## NaLi3PtO4 (Cm), Cm order with 58% unlike pairs
HSE06 results
remark: doubtful: a missing or small moment may come from starting with too little spin, or none
theoretical band gap: 0.48 eV

## AlCdF5 (Immm)
HSE12 results
theoretical band gap: 7.67 eV

## Ba4Zn2PNAs2 (Pm), -0.5% biaxial strain in the (001) plane
PBEsol results
orientationally averaged effective hole mass (harmonic average): 0.255 m_e
strain energy: 0.341 meV atom⁻¹
direction-averaged in-plane stress σip (positive for tension): -0.358 GPa

## LaH2I (R-3m)
r2SCAN+D3(BJ) results
remark: doubtful: two programs disagree under rev-vdW-DF2
orientationally averaged effective hole mass (harmonic average): 1.456 m_e

## InAlGaPdIr2Ta3 (Pm), -1.5% uniaxial strain along [001]
OFR2 results
D(E) averaged from about 0.2 eV below to about 0.2 eV above EF: 0.463 states/eV per atom

## PtCo4Fe (P6/mmm), +3% shear strain between [0001] and [11-20]
PBEsol results
net magnetic moment μ: 1.62 μB per atom

## ZrTi2SnS8 (C2/m)
PBEsol results
theoretical band gap: 0.00 eV

## CH3F (P2_1/c), at 2 GPa
rVV10 results
remark: doubtful: the cells may differ in a second way, such as a distortion that only some of them made, so their differences needn't come from the stated change
me*: 1.04 m_e

## C12H11Cl3CoN6 (P-1)
r2SCAN+D3(BJ) results
net magnetic moment μ: 0.09 μB per atom

## VMgO3 (Cmcm), -3% biaxial strain in the (010) plane
HSE06+BSE results
binding energy of the first direct exciton: 3.202 eV
lowest bright exciton energy: 2.727 eV

## SnU (P6_3/mmc)
PBEsol+SOC results
net magnetic moment μ: 1.18 μB per atom

## Co2Pd3RuSi3 (Amm2)
PBEsol results
remark: without LO-TO splitting
highest optical phonon frequency at Γ: 418 1/cm

## C5Cl2BrI2N (P2_1/c)
LDA results
incompressibility: 15 GPa

## BaPbAu2As2 (P-3m1)
PET-OMat-S (machine-learned potential) results
Hill-averaged shear modulus GH: 25.70 GPa
E_VRH: 66.90 GPa
single-crystal elastic constant C11: 111.1 GPa
single-crystal elastic constant C12: 56.93 GPa
single-crystal elastic constant C13: 33.63 GPa
single-crystal elastic constant C33: 64.82 GPa

## Tl2Ga2S3Te (Pm)
HSE06 results
theoretical Eg^dir: 1.001 eV

## AlBi2S4I (C2/m)
r2SCAN results
strong-absorption onset (α = 10 μm⁻¹): 2.651 eV
reflectivity R(λ = 589 nm): 30.93 %
index of refraction n for 589 nm light: 3.505
absorption index k at 589 nm: 0.079
index of refraction n for 193 nm light: 1.366
absorption index k at 193 nm: 1.382

## β-MoB
PBEsol results
cell volume per atom: 10.2 A^3/atom
observed: MoB (I41/amd): volume = 10.23 Å³/atom (diffraction)

## Ag2ZnIn2S5 (Cm)
PET-MAD-S 1.6 (machine-learned potential) results
cell volume per atom: 23.5 A^3/atom

## MoSi2-type AlCr2, -1% uniaxial strain along [100]
PET-MAD-S 1.6 (machine-learned potential) results
strain energy: 0.938 meV atom⁻¹
longitudinal stress in uniaxial tension (+) or compression (−): -2.382 GPa

## SnAg3 (Imm2)
PBEsol results
D(E) averaged from about 0.2 eV below to about 0.2 eV above EF: 0.273 states/eV per atom
mean magnitude of the group velocity on the Fermi surface: 10.39 10⁵ m/s
E − E(Pmmn): 44.89 meV atom⁻¹

## CaIrGaSn (Cmc21)
PBEsol results
remark: without LO-TO splitting
highest optical phonon frequency at Γ: 218 1/cm

## Mg7SnS6Se2 (P3m1)
PBEsol results
me*: 1.12 m_e

## quaternary Heusler CoFeCrGe, -1.6% biaxial strain in the (001) plane
MACE-MPA-0 (machine-learned potential) results
cell volume per atom: 11.7 A^3/atom

## ordered Ga0.625Al0.375Te0.125Se0.875 (P3m1), -1.5% biaxial strain in the (0001) plane
rev-vdW-DF2 results
me*: 0.47 m_e